compound  space group  method  heat of formation [eV per atom]  experiment
CoOsP6  C2/m  PBE  -0.42  -
Ag1 F3 Zn1  R-3c  r2SCAN  -2.03  -
Hf1 Nb4 Ta1  P4/mmm  r2SCAN  0.03  -
H6 O6 P3 Sc1  R-3  r2SCAN  -1.57  -
YTeCl  Pmmn  r2SCAN  -2.08  -
Ca1 Os4 Y1  F-43m  r2SCAN  -0.08  -
B1 F4 Li1  I4_1/amd  PBEsol  -2.94  B1 F4 Li1 (P3121): formation enthalpy -1843 kJ/mol, or -3.184 eV/atom (298.15 K, National Bureau of Standards critical evaluation of thermochemical measurements)
La1 Lu1 Zn2  P4/mmm  r2SCAN  -0.34  -
Ge2 Ru2 Th1  I4/mmm  r2SCAN  -0.74  -
Tb3CuSnSe7  P63  r2SCAN  -1.50  -
Cu1 Pb4 Te5 Tl1  I-4  r2SCAN  -0.39  -
Ru2 Ta3 V1  Cmmm  r2SCAN+rVV10  -0.39  -